formula & symmetry & theory & result & lab value \\
\hline
(001) KTaWO₆ surface & No. 46 & r2SCAN meta-GGA & surface formation energy 0.68 J/m2 & - \\
Mg₄Sb₂Te & No. 122 & r²SCAN+rVV10 & ΔHf -0.54 eV per atom & - \\
NaBaGaS₃ & No. 62 & HSE06 hybrid DFT & theoretical min. direct gap 3.62 eV; crystallographic density Dx 3.56 g/cm^3; energy above the convex hull of competing phases -25 meV/atom & - \\
LaMn2Ge2 & I4/mmm & r2SCAN meta-GGA & maximum on-site magnetic moment 3.73 Bohr magnetons; Js 0.00 T; absolute spin polarisation at the Fermi level 0.00 %; magnetic energy difference ΔE = E_other − EFM (lowest-energy other order) -111 meV per magnetic atom & ordered moment = 3.13 μB (ThCr2Si2-type tetragonal, for Mn, 28 K, powder neutron diffraction), saturation moment per atom = 0.624 μB (single crystal, 10 K, SQUID magnetometry) \\
BaNi₂Sn₂ & No. 12 & r²SCAN+rVV10 & mean atomic volume 22.8 A^3/atom & - \\
SnTa₃S₆ & No. 193 & r2SCAN meta-GGA & elongation of the equilibrium crystal habit 1; degree of flatness of the equilibrium particle shape 5.578; proportion of the equilibrium particle surface occupied by the dominant facet type 70 %; average surface energy γ_avg of the Wulff particle 0.40 J/m2 & - \\
InGaSeS & P-3m1 & vdW-DF3-opt2 & mean atomic volume 25.7 A^3/atom & - \\
Zn3BeTe4 & I-42m & r2SCAN meta-GGA & mean atomic volume 27.0 A^3/atom & - \\